1. HfWNbC3 [P3m1]: PET-OMAD-S (machine-learned potential) (remark: without LO-TO splitting) highest zone-center phonon frequency 675 cm⁻¹
2. MgO, -2.4% biaxial strain in the (001) plane: PBEsol (remark: without LO-TO splitting) highest zone-center phonon frequency 461 cm⁻¹ [experiment: unstrained MgO (rocksalt, Fm-3m): highest zone-centre phonon = 401 cm⁻¹ (powder, IR absorption)]
3. KYS2 [R-3m]: PET-OMAD-S (machine-learned potential) (remark: without LO-TO splitting) highest zone-center phonon frequency 266 cm⁻¹
4. L12 PdCu3 [Pm-3m], +1.6% biaxial strain in the (001) plane, other dimensions held: PBEsol (remark: without LO-TO splitting) highest zone-center phonon frequency 234 cm⁻¹
5. ordered Cd0.5Zn0.5Te [P3m1]: PET-OMAD-S (machine-learned potential) (remark: without LO-TO splitting) highest zone-center phonon frequency 176 cm⁻¹
6. antifluorite Li2O: PBEsol (remark: without LO-TO splitting) highest zone-center phonon frequency 537 cm⁻¹ [experiment: highest zone-centre phonon = 520 cm⁻¹ (antifluorite, powder, Raman spectroscopy)]
7. PbSb2O6 [P-31m], +2% biaxial strain in the (0001) plane: PBEsol (remark: without LO-TO splitting) highest zone-center phonon frequency 621 cm⁻¹
8. ordered In0.5Al0.5Sb [P-4m2]: PBEsol (remark: without LO-TO splitting) highest zone-center phonon frequency 308 cm⁻¹